First-principles data

- tetragonal NaPb (space group P4/mmm): GGA-PBEsol cell volume per atom 27.3 A^3/atom; vs expt.: NaPb (I41/acd): volume 31.04 Å³/atom (diffraction)
- orthorhombic Zn3SeTe2 (space group Imm2): PET-MAD-S 1.6 (machine-learned potential) min. optical phonon freq. at Γ (imag. as negative) 59.61 1/cm
- monoclinic WMoS2Se2 (space group Pm): LDA computed bandgap 0.74 eV; vs expt.: WMoS2Se2 (alloy, P63/mmc): optical gap 1.74 eV (nanostructure, UV-Vis absorbance)
- NbMoN2 (space group P-3m1), +2% biaxial strain in the (11-20) plane: PET-OMAD-S (machine-learned potential) E_strained − E_unstrained 16.98 meV/atom, mean in-plane stress (negative in compression) 13.11 GPa